Task: estimate the r2SCAN+rVV10 result for bulk bcc Cr (stress-free) (remark: not checked against measurements).
Answer: lattice constant a 2.820 Å

Task: estimate the LDA result for Y-substituted polar orthorhombic ZrO2 with Y on 12.5% of cation sites and 3.12% of the O sites vacant to compensate it ((111) film, biaxial strain ε = 0%, one quasi-random cation arrangement in a Zr28Y4O62 cell) (remark: not checked against measurements; a more distorted form of the stress-free polar phase is lower).
Answer: cell length a 5.217 angstrom, b lattice parameter 5.061 angstrom and c-axis lattice constant 5.108 angstrom

Task: estimate the PBEsol result for rs-AlN doped with 12.5 cat.% Be and compensated by V_N on 4.17% of the N sites (σ = 0, single SQS configuration, Al42Be6N46) (remark: not checked against measurements).
Answer: cell length a 4.032 angstrom

Q: What does LDA give for Al0.67Sc0.33N in the NaCl (B1) structure containing 4.17% calcium and 4.17% silicon on the metal sites (σ = 0, single SQS configuration, Al28Sc16Si2Ca2N48) (remark: not checked against measurements)?
A: The cell length a is 4.206 angstrom.

Task: estimate the RPBE result for HfRh3 (space group Pm-3m).
Answer: cell length a 3.9724 angstrom
Experiment gives it a = 3.912 Å (experimental value quoted from earlier work).

Task: estimate the RPBE result for NiAl (space group Pm-3m, #221) (at a constant hydrostatic pressure of 4 GPa).
Answer: cell length a 2.891 angstrom
Measurements on NiAl (β, cP2, Pm-3m) at ambient pressure find a = 2.89 Å.

Task: estimate the PBEsol result for Si-doped rutile TiO2 (4 Si replacing Ti in 8 formula units) (SQS, no configurational averaging, zero stress, space group: Cm, axes: ideal rutile cell, a ≤ b) (remark: not checked against measurements).
Answer: a-axis length 4.408 angstrom, b-axis lattice constant 4.408 angstrom, c lattice parameter 2.818 angstrom, V per formula unit 27.37 Å³ and maximum absolute deviation of the lattice angles α, β, γ from 90° 0.4 °

Task: estimate the r2SCAN+rVV10 result for the 180° domain wall on (10-10) in wurtzite Al0.917Ga0.083N (the zigzag inversion boundary IDB*, one random arrangement of 216 sites).
Answer: a-axis lattice parameter (single domain) 3.109 angstrom and unit-cell edge c of a single domain 4.993 angstrom

Task: estimate the r2SCAN result for WSi2 (space group I4/mmm, #139).
Answer: cell length a 3.213 angstrom and c lattice constant 7.805 angstrom
Experiment gives it a = 3.212, c = 7.88 Å (tetragonal).

Q: What does LDA give for w-AlN:Sc with Sc at 25% of cation sites, located in every other (0001) cation plane (unstrained Al36Sc12N48 supercell)?
A: The cell length a is 3.194 angstrom and the c-axis lattice constant is 4.993 angstrom.

Task: estimate the r2SCAN result for calcium and zirconium co-doped AlN, hexagonal BN-like polymorph with planarity enforced, 4.17% and 4.17% of cation sites respectively (σ = 0, single SQS configuration, Al44Ca2Zr2N48) (remark: not checked against measurements).
Answer: cell length a 3.342 angstrom and c-axis lattice constant 4.214 angstrom

Q: What does r2SCAN+rVV10 give for wurtzite AlN with 16.7% Mg and 16.7% Zr on the cation sublattice ((0001) film, biaxial strain ε = -1%, one quasi-random cation arrangement in an Al32Mg8Zr8N48 cell) (remark: not checked against measurements)?
A: The cell length a is 3.211 angstrom and the c-axis lattice constant is 5.089 angstrom.